DFT results

TcBe3 in P4/mmm
functional: r2SCAN
volume: 9.6 A^3/atom

RhSn in P213
functional: r2SCAN
volume: 17.1 A^3/atom
measured: volume 16.90 Å³/atom (diffraction)

Al3O3N in R-3m
functional: r2SCAN
volume: 9.1 A^3/atom

Ir5CoMg2B2 in P4/mbm
functional: r2SCAN
volume: 12.8 A^3/atom

Ga2InTe3 in C2/m
functional: r²SCAN+rVV10
volume: 32.4 A^3/atom

CuTa8Zr7C16 in P-1
functional: r2SCAN
volume: 11.9 A^3/atom

Sm10Sb3Te3 in P-62m
functional: r²SCAN+rVV10
volume: 28.6 A^3/atom

BeCu2GeTe4 in I-4
functional: HSE06+D3
volume: 24.4 A^3/atom

Pt3Y5 in C2/c
functional: r2SCAN
volume: 24.2 A^3/atom

SnCu24Ba7O32 in Fmm2
functional: r²SCAN+U
volume: 15.0 A^3/atom

V5S4 in I4/m
functional: LDA
volume: 13.2 A^3/atom
measured: volume 14.47 Å³/atom (diffraction)

Sb2TeS2 in R3m
functional: optB86b-vdW
volume: 26.8 A^3/atom

PtLu2 in Pnma
functional: r2SCAN
volume: 23.1 A^3/atom

CdAg2GeTe2S2 in C2
functional: r²SCAN+rVV10
volume: 26.6 A^3/atom

RhGdTe in Pnma
functional: r²SCAN+rVV10
volume: 21.5 A^3/atom

HfNbSn in I4/mmm
functional: r2SCAN
volume: 20.9 A^3/atom

Mg2HgCdSe4 in I-42m
functional: r2SCAN
volume: 27.7 A^3/atom

Cu5S4 in I-42m
functional: r2SCAN
volume: 16.4 A^3/atom

Mo12Gd7TlO48 in Cm
functional: r2SCAN
volume: 17.2 A^3/atom

BaB4Se7 in Pmn21
functional: r2SCAN
volume: 19.9 A^3/atom

VS2I2 in P-1
functional: r2SCAN
volume: 29.4 A^3/atom

V3Ca2O8 in C2/m
functional: r²SCAN+rVV10
volume: 11.9 A^3/atom

Zr4PbSe8 in R-3m
functional: r²SCAN+rVV10
volume: 27.3 A^3/atom

Ba2As2O7 in P-1
functional: r2SCAN
volume: 16.6 A^3/atom

YAl15As16S48 in Cm
functional: optB86b-vdW
volume: 21.7 A^3/atom

In4Si2O9HF3 in Pc
functional: r2SCAN
volume: 11.8 A^3/atom

Cu4MnTe4 in P-3m1
functional: r2SCAN
volume: 22.9 A^3/atom

Y6CrGe2S14 in P1
functional: r²SCAN+rVV10
volume: 20.8 A^3/atom

AlTaO4 in C2/m
functional: HSE06
volume: 11.7 A^3/atom
measured: volume 11.73 Å³/atom (diffraction)

rock-salt BiY in Fm-3m
functional: PBEsol
volume: 30.4 A^3/atom

ordered Mg0.4Cd0.6Se in I-4m2
functional: r²SCAN+rVV10
volume: 27.4 A^3/atom

CaLiSb in F-43m
functional: r²SCAN+rVV10
volume: 24.4 A^3/atom